Computed values

* C (space group Ia-3), (001) surface, 8.9 Å film, hydrogen-capped: PBE0@PBE calculated minimum direct band gap 3.931 eV; vs experimental value: bulk C (diamond, Fd-3m): smallest direct gap = 7.2 eV (298 K)
* CaF2-type CoSi2, Zn_{Co} defect, 1-in-8 replacement: r2SCAN meta-GGA mean density of states in a window of roughly ±0.4 eV centred on E_F 0.221 states/eV per atom
* Ga4Al2N3P3 (space group Cm), C_{N} defect (site 2 of 3), 11.1% C doping: DFT (PBEsol) unit-cell parameter a 13.03 Å, lattice parameter b 3.444 Å, lattice parameter c 8.427 Å, average distance from the impurity site to the 4 nearest atoms 2.020 Å, per-atom volume change ΔV/V_0 -0.022 %
* monoclinic GaTe (space group C2/m), sheet, 1 layer: r2SCAN+D3(BJ) valence band maximum below the vacuum level 5.16 eV; vs experimental value: GaTe (C2/m): ionisation energy = 4.95 eV
* Ca6AuMg (space group C2/m): DFT (PBE) E_f -0.17 eV per atom
* MgZnO2 (space group P3m1): AM05 calculated largest spacing between adjacent energy levels near the Fermi level 1.901 eV, calculated ε(lowest unoccupied) − ε(highest occupied) 1.901 eV; vs experimental value: MgZnO2 (alloy, P63mc): band gap = 4.5 eV (film)
* W2S3Te (space group Pmc2_1): vdW-DF-C09 (remark: doubtful) electron effective mass 0.52 m0
* GeSi3(11-20) surface (space group R3m), hydrogen-terminated film, 9.7 Å thick: r2SCAN meta-GGA valence band maximum below the vacuum level 4.77 eV
* α-cristobalite SiO2 (space group P41212), (001) surface, 5.3 Å film: PBE+D3 calculated E_g 3.61 eV; vs experimental value: bulk SiO2 (amorphous, fused silica): band gap = 9.0 eV (298 K)
* C49 HfSi2 (space group Cmcm), (001) surface, 5.5 Å film: r2SCAN meta-GGA (remark: doubtful: it includes the strain energy of another functional's geometry) surface energy γ 1.73 J m⁻²
* TaSe2 (space group P6_3/mmc), nanosheet, 1L: optB86b-vdW work function φ 5.54 eV; vs experimental value: TaSe2 (P63/mmc): work function = 5.5 eV (film, 4 layers, in-situ ultraviolet photoemission)
* HfNbSnS6 (space group P3m1), Se_{S} defect (site 5 of 6), 1-in-24 replacement: DFT (PBE) mean density of states in a window of roughly ±0.4 eV centred on E_F 0.239 states/eV per atom
* Hf2CN (space group R-3m), v_{C}⁰ defect, supercell of 28 atoms: DFT (PBEsol) average displacement of first-nearest-neighbor atoms away from the defect site 0.084 Å, largest host-atom relaxation distance 0.086 Å
* GaB2As3 (space group P3m1), neutral F interstitial, 36-atom cell, from the pure elements: DFT (PBEsol) formation energy E_f -2.50 eV
* matlockite-type BaFBr, v_{F}⁰ defect, 24-atom supercell, referenced to the pure elements: SevenNet-0 (machine-learned potential) formation energy E_f 4.88 eV
* Ge2SbAsTe5 (space group P3m1), neutral Te vacancy (next to 3 As and 3 Ge), 36-atom cell, from the pure elements: rev-vdW-DF2 formation energy E_f 2.03 eV
* Sc2Ti2O7 (space group C2/m): DFT (PBEsol) average volume per atom 13.0 Å3/atom
* Ag2In3 (space group P-3m1): PET-OMat-S (machine-learned potential) E_f -0.01 eV per atom
* Pb3S2Se(10-10) surface (space group P-3m1), film thickness 11.0 Å: HSE03 calculated E_g 1.15 eV
* CoCuAl2(0 1 0) surface (space group Cmmm), film thickness 5.6 Å: DFT-LDA work function φ 4.68 eV
* TiNb2MoN4 (space group P3m1), Mo_{Nb}⁰ defect (site 2 of 2), supercell of 32 atoms: r2SCAN meta-GGA average displacement of first-nearest-neighbor atoms away from the defect site -0.013 Å, largest host-atom relaxation distance 0.018 Å
* Ta4Fe4Bi3Sb (space group P-43m): r2SCAN meta-GGA electron effective mass 0.38 m0
* GeSb2Se4 (space group R3m), nanosheet, 1L: HSE06 hybrid DFT (remark: doubtful) electron affinity (EA) 5.52 eV
* Ga3AlN4 (space group P3m1), v_{N}⁰ defect (site 4 of 4), 32-atom supercell, referenced to the pure elements: SevenNet-l3i5+D3(BJ) (machine-learned potential) formation energy E_f 5.26 eV
* HfVSe4 (space group P2/m), sheet, 2 layers: DFT (PBE) mean density of states in a window of roughly ±0.2 eV centred on E_F 0.437 states/eV per atom, spin polarisation near the Fermi level 75.54 %, maximum spin magnetic moment on a single atom 1.185 μB
* InAlSb2 (space group I-42d): PET-OMat-S (machine-learned potential) E_f -0.12 eV per atom
* Cu3Ti-type Cu3Sn: PBE+D3(BJ) calculated E_g 0.00 eV; vs experimental value: Cu3Sn (phase not stated): band gap = 0 eV (a metal, no gap)
* GeSi2C2Sn (space group Cm), (010) surface, 5.2 Å film: DFT (PBEsol) surface energy γ 1.49 J m⁻²
* CdHgZnS3 (space group Imm2): PBE0@PBE calculated E_g 2.42 eV
* Ga2TeS (space group R3m), nanosheet, 2-layer: r2SCAN+D3(BJ) electron effective mass 0.21 m0
* MgGeN2 (space group R-3m): PET-OMat-S (machine-learned potential) E_f -0.38 eV per atom
* CdZn, (11-20) slab, with a thickness of about 9 Å: DFT (PBE) (remark: doubtful) mean density of states in a window of roughly ±0.2 eV centred on E_F 0.410 states/eV per atom